Calculated properties

crystal & symmetry & theory & remark & result & measured \\
\hline
Na2MnGe2Se6 & I4/mcm & rVV10 & - & a 7.833 angstrom; unit-cell parameter c 19.146 angstrom & a = 7.772, c = 19.077 Å (153 K, diffraction) \\
LiN$_{3}$ & C2/m & HSEsol, Reuss's bound, as under hydrostatic pressure & - & B$_{0}$ 33 GPa & bulk modulus 19.1 GPa (equation of state) \\
tetragonal Nb$_{5}$Ge$_{3}$ & - & PBE0 & - & ΔH$_{f}$ -0.64 eV atom⁻¹ & - \\
InAs & - & vdW-DF-cx & without LO-TO splitting & highest phonon wavenumber at q = 0 (without LO–TO splitting) 208 cm⁻¹ & highest zone-centre phonon 215 cm⁻¹ (polycrystal, far-infrared reflectivity) \\
Cr3Si & Pm-3n & AM05 & - & cell volume per atom 11.1 A^3/atom & volume 11.81 Å³/atom (diffraction) \\
A15 V$_{3}$Sn & - & vdW-DF-cx & - & theoretical energy gap 0.00 eV & band gap 0 eV (a metal, no gap) \\
orthorhombic BaI$_{2}$ & - & HSE06, corrected for spin-orbit coupling & - & theoretical energy gap 4.07 eV & - \\
Na$_{2}$Ga$_{2}$GeS$_{6}$ & Fdd2 & r2SCAN0 & - & a 12.539 angstrom; unit-cell parameter b 22.583 angstrom; unit-cell parameter c 7.321 angstrom & a = 12.405, b = 22.73, c = 7.274 Å (single crystal, 293 K, single-crystal X-ray diffraction, on the paper's own axes) \\
D019 Mg$_{3}$Cd & - & LAK & - & ΔH$_{f}$ -0.04 eV atom⁻¹ & formation enthalpy -22.6 kJ/mol for Mg3Cd, or -0.0586 eV/atom (298 K) \\
graphite (C) & P6$_{3}$/mmc & r2SCAN+D3 & - & cell volume per atom 8.8 A^3/atom & volume 8.82 Å³/atom (diffraction) \\
Ce3Pd3Bi4 & I-43d & BEEF-vdW & - & m$_{spin}$(Ce) 0.00 μB & - \\
B2 YIr & Pm-3m & r2SCAN+rVV10 & - & ΔH$_{f}$ -0.84 eV atom⁻¹ & formation enthalpy -132 kJ/mol (powder, direct synthesis calorimetry at 1473 K) \\
Ce3Ga3Ge2O10S3 & P-62c & r2SCAN+rVV10 & - & m$_{spin}$(Ce) 0.93 μB & - \\
CaZn$_{2}$N$_{2}$ & P-3m1 & SCAN & - & theoretical minimum vertical gap between the valence and conduction bands 1.10 eV & band gap 1.8 eV (trigonal P-3m1, powder, 300 K, diffuse reflectance) \\
half-Heusler LuPtBi & F-43m & r2SCAN+D4 & - & P-wave velocity 3.57 km s⁻¹; transverse speed of sound 1.89 km s⁻¹; Debye temperature T$_{D}$ 218 K & Debye temperature 190 K (cubic half-Heusler, calorimetric, specific heat) \\
Cs2SnI6 & Fm-3m & MS2 & - & cell volume per atom 46.4 A^3/atom & volume 43.67 Å³/atom (293 K, diffraction) \\
hexagonal FeGe & P6/mmm & DFT-LDA & - & m$_{spin}$(Fe) 1.25 μB & ordered moment 1.7 μB (for Fe, roughly) \\
LaVI$_{5}$O$_{16}$ & P2$_{1}$/c & r2SCAN+D3 & - & m$_{spin}$(V) 0.70 μB & - \\
half-Heusler HfPdSn & - & rVV10 & - & a 6.406 angstrom & a = 6.299 Å (diffraction) \\
Na$_{2}$O$_{2}$ & P-62m & revPBE & - & a 6.382 angstrom; unit-cell parameter c 4.598 angstrom & a = 6.22, c = 4.47 Å \\
eitelite Na$_{2}$Mg(CO$_{3}$)$_{2}$ & - & GGA-PBE & - & elastic modulus C$_{33}$ 87.4 GPa; elastic modulus C$_{44}$ 18.5 GPa; elastic modulus C$_{66}$ 59.1 GPa & - \\
chalcopyrite-type ZnGeP$_{2}$ & - & r2SCAN+D4 & without LO-TO splitting & highest phonon wavenumber at q = 0 (without LO–TO splitting) 400 cm⁻¹ & highest zone-centre phonon 399 cm⁻¹ (optical phonon spectroscopy) \\
rhombohedral PrAlO$_{3}$ & - & r2SCAN+D4 & - & rigidity modulus μ of the isotropic aggregate 125 GPa; polycrystalline elastic modulus E 312 GPa; effective isotropic Poisson ratio 0.251; elastic modulus C$_{11}$ 375 GPa; elastic modulus C$_{12}$ 142 GPa; elastic modulus C$_{13}$ 102 GPa & - \\
bismoclite (BiOCl) & - & LAK & - & a 3.956 angstrom; unit-cell parameter c 7.586 angstrom & a = 3.887, c = 7.354 Å (bismoclite) \\